In₂AlP₂Sb [#44], (100) biaxial strain, ε = +0.75% / PBE / energy difference ΔE with respect to the unstrained lattice 1.050 meV per atom / average in-plane normal stress (+ tensile, − compressive) 0.843 GPa
AlBP₂ [#12], at a pressure of 2 GPa / optB88-vdW / atomic volume 15 Å3/atom
In₂AlB₃As₆ [#174] / r2SCAN+rVV10 (remark: doubtful) / electronic DOS in a window of about ±0.4 eV centered on the Fermi energy 0.080 states/eV per atom
CdHg2ZnS4 [Cm], +3% shear strain between [010] and [100] / PBE / mean distance to the closest neighbouring atom 2.467 Å / shortest bond length from S to its first coordination sphere 2.357 Å / maximum distance from S to its first-shell neighbors 2.617 Å
AlB2 [P6/mmm], -4.5% biaxial strain in the (0001) plane / PBE / atomic volume 8 Å3/atom
Te₄Se₅ [#1], P1 chemical order, 44% hetero-pairs / PET-OMAD-S (machine-learned potential) / formation enthalpy 0.0 eV per atom
ordered Ga₀.₅Al₁.₅O₃ [#146] / LDA / theoretical VBM–CBM gap 4.8 eV [experiment: Ga0.5Al1.5O3 (alloy, R-3c): band gap 7.88 eV (film, XPS energy-loss onset)]
4H-lead iodide [#186] / LDA / theoretical VBM–CBM gap 2.0 eV [experiment: PbI2 (P63mc): band gap 2.39 eV (film, differential reflectance)]
Ti₅Al₂C₃ MAX phase / PBE / electronic DOS in a window of about ±0.2 eV centered on the Fermi energy 0.319 states/eV per atom
Ti₄CN₃ [#65], -0.8% uniaxial deformation along [001] / GFN1-xTB (tight binding) / atomic volume 9 Å3/atom
AlBAs₂, sheet / HSE06@PBE / CBM depth below vacuum 3.2 eV
Cs₂Pb₂Br₅I [#65], (010) biaxial strain, ε = +1.6% / PBEsol / lattice parameter a 11.95 Å / cell length b 12.14 Å / c lattice constant 5.943 Å / mass density 4.645 g cm⁻³ / mean distance to the closest neighbouring atom 3.153 Å / shortest bond length from I to its first coordination sphere 3.117 Å
CsAg₃O₂ [#164] / MACE-MPA-0 (machine-learned potential) / formation enthalpy -0.5 eV per atom
ZnSiO₃ (zinc metasilicate) [#12] / MACE-MPA-0 (machine-learned potential) (remark: without LO-TO splitting) / highest-frequency Γ mode without LO–TO splitting 807 cm^-1
TiRhCu2Al8 [P422] / RPBE (remark: doubtful: it includes the strain energy of another functional's geometry) / formation enthalpy -0.2 eV per atom
Nb₃CO₂ [#164], same cell size and shape as Nb₃CN₂ / PBEsol / theoretical VBM–CBM gap 0.0 eV
CsRbZrBr₃I₃ [#5] / PET-OMAD-S (machine-learned potential) / Voigt–Reuss–Hill shear modulus 4.58 GPa / E_VRH 11.89 GPa
FePd [Pm-3m] / MACE-MPA-0 (machine-learned potential) (remark: not the ground state) / atomic volume 14 Å3/atom
BeZnSeTe [P3m1] / PET-MAD-S 1.6 (machine-learned potential) / c44 28.08 GPa / νH 0.265 / longitudinal sound speed in the polycrystalline material 4.367 km s⁻¹ / isotropic aggregate VS 2.468 km s⁻¹ / Debye temperature from elastic constants 287.9 K
FeNbTe₃ [#11], moments aligned ferromagnetically / PBE / electronic DOS in a window of about ±0.2 eV centered on the Fermi energy 0.465 states/eV per atom / spin polarization P close to the Fermi level -0.84 % / largest single-site spin moment (m_max) 2.207 μB
Ag₂In₂SSe₃ [#5], -0.75% uniaxial deformation along [100] / LDA / lattice parameter a 12.91 Å / cell length b 5.976 Å / c lattice constant 5.913 Å / mass density 5.813 g cm⁻³ / mean distance to the closest neighbouring atom 2.502 Å / shortest bond length from S to its first coordination sphere 2.445 Å
ordered AgCl₀.₂₅I₀.₇₅ [#156] / HSE06@PBE / theoretical VBM–CBM gap 2.0 eV
MoVP₂I₂ [#187], at a pressure of 1.5 GPa / LDA (remark: doubtful) / magnetic moment per atom 0.3 μ_B/atom
NbOsO4 [Cmmm], +2% uniaxial strain along [100], other dimensions held / MACE-MPA-0 (machine-learned potential) / energy difference ΔE with respect to the unstrained lattice 4.432 meV per atom / σ_uniaxial (tensile > 0) 5.979 GPa